Computed values

Formula; Symmetry; Case; Theory; Result; measured
orthorhombic CMo3NTi; Imm2, No. 44; -; DFT (PBEsol); "a-axis lattice constant 4.228 angstrom; b 4.246 angstrom; unit-cell edge length c 8.002 angstrom; density 8.364 g/cm^3; average nearest-neighbor distance ⟨dNN⟩ 2.035 angstrom; shortest nearest-neighbor distance 2.017 angstrom"; -
orthorhombic InN6Sc5; Cmmm, No. 65; -; DFT (PBEsol); "a-axis lattice constant 4.504 angstrom; b 13.53 angstrom; unit-cell edge length c 4.504 angstrom"; -
cotunnite-type SnCl2; Pnma; Br substituting for Cl (3-fold site), 1 in 16; rev-vdW-DF2; "a-axis lattice constant 7.733 angstrom; b 4.395 angstrom; unit-cell edge length c 9.224 angstrom; mean distance between the dopant and its 3 nearest neighbours 3.030 angstrom; relative variation of the volume per atom 0.768 %"; -
M-yttrium niobate; -; N_{O} (4-fold site), 6.25% N-doped; DFT (PBE); "a-axis lattice constant 7.111 angstrom; b 11.14 angstrom; unit-cell edge length c 5.087 angstrom; avg. dopant–NN distance 1.965 angstrom; relative variation of the volume per atom 0.519 %"; -
rhombohedral ordered Mg0.5Zn0.5Te; R3m, No. 160; -; DFT (PBEsol); "a-axis lattice constant 4.404 angstrom; unit-cell edge length c 21.84 angstrom; density 4.683 g/cm^3; average nearest-neighbor distance ⟨dNN⟩ 2.669 angstrom; mean nearest-neighbour (NN) distance of zinc for a coordination number of 4 2.663 angstrom"; -
rhombohedral HgSeTeZn; R3m, No. 160; -; DFT-LDA; "a-axis lattice constant 4.246 angstrom; unit-cell edge length c 21.14 angstrom"; -
α-vanadium(V) oxide; -; -; PBE+D3(BJ); "a-axis lattice constant 3.545 angstrom; b 11.60 angstrom; unit-cell edge length c 4.404 angstrom"; a = 11.51, c = 4.37 Å (single crystal, on the paper's own axes)
trigonal ordered CdS0.75Se0.25; P3m1, No. 156; -; DFT (PBE); "a-axis lattice constant 4.241 angstrom; unit-cell edge length c 13.83 angstrom"; -
AgAlTe2; R3m; Sn substituting for Al, 1 in 7; DFT (PBE); "a-axis lattice constant 4.552 angstrom; unit-cell edge length c 21.83 angstrom; mean distance between the dopant and its 4 nearest neighbours 3.102 angstrom; relative variation of the volume per atom 1.729 %"; -
trigonal Co2NiSi6; P-3m1, No. 164; -; DFT (PBEsol); "a-axis lattice constant 3.773 angstrom; unit-cell edge length c 9.190 angstrom; density 5.058 g/cm^3; average nearest-neighbor distance ⟨dNN⟩ 2.283 angstrom; shortest nearest-neighbor distance 2.263 angstrom"; -
rhombohedral GST124; R3m, No. 160; -; rev-vdW-DF2; "a-axis lattice constant 4.283 angstrom; unit-cell edge length c 41.20 angstrom"; -
monoclinic Bi3SbTe6; Pm, No. 6; -; PBE+D3(BJ); "a-axis lattice constant 7.552 angstrom; b 4.356 angstrom; unit-cell edge length c 10.40 angstrom; density 7.575 g/cm^3; average nearest-neighbor distance ⟨dNN⟩ 3.065 angstrom; lattice angle β of the conventional cell 104.0 deg"; -
orthorhombic tantalum nickel sulfide; Cmcm, No. 63; -; PBE+D3(BJ); "a-axis lattice constant 3.365 angstrom; b 11.98 angstrom; unit-cell edge length c 15.02 angstrom; density 6.375 g/cm^3; average nearest-neighbor distance ⟨dNN⟩ 2.340 angstrom; average layer-to-layer distance 5.989 angstrom"; a = 3.415, b = 12.146, c = 15.097 Å (orthorhombic, earlier experimental structure determination, on the paper's own axes)
rhombohedral BiLi2NbO6; R-3, No. 148; Zr_{Nb}, site fraction 1/4; DFT (PBEsol); "a-axis lattice constant 5.236 angstrom; unit-cell edge length c 14.38 angstrom; mean distance between the dopant and its 6 nearest neighbours 2.073 angstrom; relative variation of the volume per atom 1.418 %"; -
tetragonal ordered Mg0.5Zn0.5F2; P-421m, No. 113; -; DFT (PBE); "a-axis lattice constant 4.747 angstrom; unit-cell edge length c 6.269 angstrom; density 3.896 g/cm^3; average nearest-neighbor distance ⟨dNN⟩ 2.027 angstrom; shortest nearest-neighbor distance 2.022 angstrom"; -
rhombohedral Ga3O7P; R3m, No. 160; F_{O} (1-fold site), site fraction 1/21; DFT (PBEsol); "a-axis lattice constant 7.990 angstrom; unit-cell edge length c 6.856 angstrom; avg. dopant–NN distance 1.645 angstrom; relative variation of the volume per atom 3.243 %"; -